| Compound | Space group | System | Theory | Remark | Theoretical smallest direct gap [eV] | measured |
|---|---|---|---|---|---|---|
| calcite-type GaBO3 | R-3c | - | DFT-r2SCAN | - | 4.528 | - |
| MgSiN2 | R3m | - | DFT-HSE06 | - | 2.719 | MgSiN2 (Pna21): smallest direct gap 6.35 eV (film, optical transmittance) |
| CsRbMgSe2 | P-4m2 | - | WC+SOC | - | 1.624 | - |
| BrF3 (bromine(III) fluoride) | Cmc21 | - | HSE06@PBE | - | 4.034 | - |
| cassiterite (tin(IV) oxide) | - | - | DFT (LDA) | - | 1.131 | band gap 3.5 eV (approximate) |
| WMo3S4Se4 | Cm | - | GFN1-xTB (tight binding) | - | 1.413 | - |
| wurtzite gallium mononitride | P63mc | uniaxial strain ε = -0.5% along [0001] | AM05 | - | 2.026 | unstrained GaN (wurtzite, P63mc): band gap 3.44 eV (300 K) |
| InGa2Al2N5 | Cm | +2.4% uniaxial strain along [001], other dimensions held | DFT (LDA) | - | 1.492 | - |
| B-Ta2O5 | C2/c | - | DFT (LDA) | - | 3.295 | Ta2O5 (Amm2): band gap 4.0 eV (powder, diffuse reflectance) |
| 4H-carborundum | - | - | DFT-HSE06 | - | 4.415 | SiC (3C, F-43m): smallest direct gap 5.8 eV (X5v-X1c critical point transition, assigned with band calculation, reflectivity) |
| R8 elemental silicon | - | - | GFN1-xTB (tight binding) | doubtful: the gap is so narrow that the bands may be crossed or inverted | 0.602 | Si (phase not stated): smallest direct gap 3.4 eV (4.2 K, at the Γ point) |
| Cd3Se2Te | P3m1 | - | B3LYP | - | 1.136 | - |
| BeZnO2 | Pmn21 | under biaxial strain of -3% in the (001) plane | HSE06@PBE | - | 4.139 | - |
| Ba2ZrTiO6 | P4/mmm | - | PBEsol0 | - | 4.154 | - |
| Al5B2P7 | R3m | - | DFT-PBEsol | - | 1.141 | - |
| Al2AsP | P3m1 | - | GW (G0W0 from PBE) | - | 2.566 | - |
| BaPbTi2O6 | P4mm | - | DFT-PBE | doubtful: it relaxed to a cell whose proportions differ from the given one's by over 8% | 2.014 | - |
| Hf3SiO8 | Immm | uniaxial strain ε = +0.8% along [010] | HSE06@PBE | - | 4.635 | - |
| BiTaO4 (bismuth orthotantalate) | Cmmm | - | HSE06@PBE | - | 3.241 | BiTaO4 (P-1): band gap 3.06 eV (powder, UV-vis diffuse reflectance) |
| Ca2TiSnO6 | P4/mmm | - | DFT-PBE | - | 2.513 | - |
| MgZnO2 | Cm | under biaxial strain of +2% in the (010) plane | HSE06@PBE | - | 3.422 | MgZnO2 (alloy, P63mc): band gap 4.5 eV (film) |
| CdZn3S2Te2 | P-4m2 | - | PBEsol+D3 | - | 0.707 | - |
| Re3S4Cl | P-1 | +3% (001) biaxial strain, out-of-plane dimension fixed | PBE0@PBE | - | 2.809 | - |
| ScAlB2N4 | Pm | -1% uniaxial strain along [001] | r²SCAN0 | - | 4.670 | - |
| CdZn2O3 | Cm | +2.25% shear deformation between [100] and [010] | PBE0@PBE | - | 2.514 | - |
| wurtzite GaAs | P63mc | +3.6% uniaxial strain along [11-20], other dimensions held | DFT-PBEsol | doubtful: the gap is so narrow that the bands may be crossed or inverted | 0.124 | unstrained GaAs (cubic, F-43m): band gap 1.42 eV (direct) |
| β-quartz germanium oxide | P6222 | - | HSE06@PBE | - | 5.409 | GeO2 (rutile, P42/mnm): band gap 4.6 eV |
| InBiPBr | - | two-dimensional structure, both in-plane lattice constants changed by +4% | DFT-PBE | doubtful: the gap is so narrow that the bands may be crossed or inverted | 0.082 | - |
| Bi4Sb2Te5Se | P3m1 | - | HSE06+D3(BJ) | doubtful: the gap is so narrow that the bands may be crossed or inverted | 0.137 | - |
| Al2Sc4InGaN8 | Cmmm | - | DFT-HSE06 | - | 2.007 | - |
| Sb2S3 | C2/m | - | DFT-HSE06 | - | 1.435 | Sb2S3 (Pnma): smallest direct gap 1.72 eV (single crystal, optical absorption) |
| AlIn2Ga3As6 | Cm | +2.4% shear strain between [001] and [010] | HSE06@PBE | - | 0.728 | - |